{"compound": "Ag2BeGeSe4", "space_group": "No. 82", "method": "r²SCAN", "density [g/cm³]": 5.53, "energy above competing phases [meV/atom]": 7, "cohesive energy [eV/atom]": 3.35}
{"compound": "Zr2Rh3Pd3", "space_group": "Pmmm", "method": "r²SCAN", "formation energy [eV/atom]": -0.76}
{"compound": "Zr23IrN12", "space_group": "Pmm2", "method": "a learned potential, harmonic, on a structure that the potential relaxed and DFT didn't", "lowest optical phonon at Γ (negative if imaginary) by a learned potential [cm⁻¹]": 31, "highest phonon at Γ without the LO shift by a learned potential [cm⁻¹]": 566, "lowest phonon among the waves that double the cell (negative if imaginary) by a learned potential [cm⁻¹]": 28, "most imaginary phonon (negative, or 0 if there is none) by a learned potential [cm⁻¹]": 0, "top of the phonon spectrum by a learned potential [cm⁻¹]": 566, "mean phonon frequency by a learned potential [cm⁻¹]": 289}
{"compound": "Cu3SbS4", "space_group": "No. 215", "method": "r²SCAN", "volume [Å³/atom]": 19.4, "experiment": "Cu3SbS4 (I-42m): volume 19.49 Å³/atom (diffraction)"}
{"compound": "Y2Pt5Ge3", "space_group": "No. 72", "method": "r²SCAN", "magnetic moment [μB/atom]": 0.00}
{"compound": "ScZr2N2", "space_group": "R-3m", "system": "(01-15) surface", "method": "r²SCAN", "adsorption energy of whole NH3 in r2SCAN [eV]": -0.81}
{"compound": "cobalt sulfoantimonide", "space_group": "No. 198", "system": "silver in an interstitial position (Ag_i)", "method": "r2SCAN, against HSE06's band edges", "defect's deepest level, from the nearer band edge [eV]": 0.29}
{"compound": "ScNiSi", "space_group": "No. 62", "system": "face: (0 1 0)", "method": "r²SCAN", "surface energy of the lowest termination of (010) [J/m²]": 2.02}
{"compound": "CeAgCd", "space_group": "No. 194", "method": "r²SCAN", "shear modulus [GPa]": 28, "Young's modulus [GPa]": 71}
{"compound": "PbZn26S27", "space_group": "F-43m", "method": "r2SCANh", "magnetic moment [μB/atom]": 0.00}
{"compound": "antiperovskite Mg3AsN", "space_group": "No. 221", "method": "r²SCAN", "energy of the cheapest swap of two unlike atoms [eV]": 7.41}
{"compound": "ullmannite-type BiIrSe", "method": "HSE06", "volume [Å³/atom]": 20.9}